{"compound": "AlMn₂O₆Ta", "space_group": "Fm3̄m, No. 225", "method": "DFT-PBEsol", "remark": "not the ground state", "density [g/cm³]": 6.309, "mean distance to the nearest neighbour [Å]": 2.020, "lattice constant a [Å]": 7.581, "mean distance from the Mn site to its 12 nearest neighbours [Å]": 2.681}
{"compound": "GeMg₂O₄", "space_group": "P3̄m1, No. 164", "system": "+0.8% axial strain in the [112̄0] direction", "method": "DFT-PBE", "volume [Å³ per atom]": 11.4, "observed": "unstrained GeMg2O4 (Fd-3m): volume = 10.01 Å³/atom (diffraction)"}